Q: What does PBE give for the Mn-Ru-Co compound MnRu2Co [#156] (in the MnFe2Co lattice)?
A: The theoretical band gap is 0.0 eV.

Q: What does r2SCAN give for mohite (Cu2SnS3)?
A: The cell volume per atom is 20 Å^3/atom.
When Cu2SnS3 (Cc) is measured, the volume is 20.06 Å³/atom (293 K, diffraction).

Q: What does LDA give for Zr3Si5C8 [#81] (+0.5% isotropic strain within the (100) plane)?
A: The lattice parameter c is 8.988 angstrom, the theoretical density is 4.370 g/cm³, the avg. NN distance rNN is 1.942 angstrom, the minimum first-shell coordination distance d_min of C is 1.887 angstrom, the distance from C to its farthest first-shell neighbor is 2.151 angstrom and the strain along the (100) plane normal is -0.572 %.

Task: estimate the PBE result for InGa2P3 (indium gallium phosphide) [#156] (at 8 gigapascals) (remark: doubtful).
Answer: electron effective mass m* 0.21 m0